First-principles data

Crystal, Symmetry, Case, Method, Remark, Result, lab value
orthorhombic Cr₂Mn, Cmcm, biaxially strained by -0.8% in the (010) plane, WC, -, computed energy gap 0.00 eV, -
TiCd2Sn, P4/mmm, -, LDA, -, formation enthalpy -0.14 eV/atom, -
monoclinic MgSbSe₂I, C2/m, +1.6% uniaxial deformation along [100], MACE-MPA-0 (machine-learned potential), -, total energy per atom referenced to zero strain 0.628 meV per atom; uniaxial stress σ (positive in tension) 0.426 GPa, -
Fe3Ge, Fm-3m, -2.4% uniaxial strain along [111], MACE-MPA-0 (machine-learned potential), -, cell volume per atom 11.8 Å^3/atom, unstrained Fe3Ge (P63/mmc): volume 12.21 Å³/atom (diffraction)
tetragonal ScAgSe₂, P4̄2₁m, -, r²SCAN+D3(BJ)-ATM, -, cell volume per atom 21.6 Å^3/atom, -
tetragonal ordered In₀.₂₅Ga₀.₅Al₀.₂₅P, P4̄2m, -, PBEsol, -, mean clamped-ion dielectric constant 10.20; n∞ (orientational average) 3.193, -
Ti6TaSiC4, P-6m2, -, r²SCAN+rVV10+SOC, -, mean density of states in a window of roughly ±0.4 eV centred on EF 0.438 states/eV per atom, -
CdI2-type nickel(IV) oxide, -, applied [11̄00]–[0001] shear of +2.4%, r²SCAN+D3(BJ), -, computed energy gap 1.30 eV, -
monoclinic MgCu₂SiS₂Se₂, C2, -, r2SCAN, -, hole effective mass mh* harmonically averaged over directions 0.606 m₀, -
triclinic Sc₈CoIr, P1̄, -, HSE06, -, computed energy gap 0.00 eV, -
tetragonal V₃W₂, I4/mmm, -, PET-OMat-S (machine-learned potential), -, G_VRH 46.96 GPa; Young's modulus E in the Hill approximation 131.5 GPa; elastic stiffness constant C11 317.4 GPa; elastic stiffness constant C12 165.5 GPa; elastic stiffness constant C13 170.2 GPa; elastic stiffness constant C33 321.4 GPa, -
orthorhombic Mo₂PdSi₃, Amm2, -, SevenNet-l3i5 (machine-learned potential), doubtful: the cell is unstable against strain in DFT, compression modulus 179 GPa, -
monoclinic K₂TlInO₄, P2/m, -, PBEsol, -, cell volume per atom 15.0 Å^3/atom, -
rhombohedral ordered Mg₀.₄Cd₀.₂Zn₀.₄O, R3̄m, -, PBEsol, -, compression modulus 166 GPa, -
hexagonal Fr₃OI, P6₃/mmc, -, HLE17, -, CBM effective mass 0.34 m₀, -
tetragonal LaSnN, P4/nmm, lattice fixed to that of LaSnO, GAM, -, mean density of states in a window of roughly ±0.2 eV centred on EF 0.826 states/eV per atom, -